First-principles data

SevenNet-l3i5 (machine-learned potential) predicts that VZrC (R3m, rhombohedral) has a bulk elastic modulus of 151 GPa.

GGA-PBEsol gives GaAlP2 (P-4m2) (-1% biaxial strain in the (001) plane) a bulk elastic modulus of 90 GPa.

PET-OMAD-S (machine-learned potential) predicts that β-tin Si has a bulk elastic modulus of 112 GPa. When Si (Fd-3m) is measured, the bulk modulus is 97.8 GPa.

GGA-PBEsol predicts that PtNa2H4 (I4/mmm, tetragonal) has a bulk elastic modulus of 25 GPa.

GGA-PBEsol predicts that Na2HgO2 (I4/mmm) (-1.5% biaxial strain in the (001) plane) has a bulk elastic modulus of 53 GPa.

GGA-PBEsol gives B1 TaC a bulk elastic modulus of 346 GPa. As measured, it has a bulk modulus of 330 GPa (298 K, isothermal).

PET-OMAD-S (machine-learned potential) predicts that ordered Sn0.375Si0.625 (P-43m, cubic) has a bulk elastic modulus of 64 GPa.

GGA-PBEsol predicts that rock-salt MgS (Fm-3m) has a bulk elastic modulus of 78 GPa. Measurements on it find a bulk modulus of 78.9 GPa.

MACE-MPA-0 (machine-learned potential) predicts that AuLiGe (P6_3/mmc, hexagonal) has a bulk elastic modulus of 73 GPa.

GGA-PBEsol gives B2 HfRu (Pm-3m) a bulk elastic modulus of 217 GPa.

GGA-PBEsol gives AlSb (at 1 GPa) a bulk elastic modulus of 58 GPa. In experiments on AlSb (F-43m) at ambient pressure, the bulk modulus is 58.17 GPa.

GGA-PBE predicts that YCu (Pm-3m, cubic) has a bulk elastic modulus of 70 GPa. In the lab, YCu (Pm-3m) shows a bulk modulus of 70.1 GPa (single crystal, from measured single-crystal elastic constants).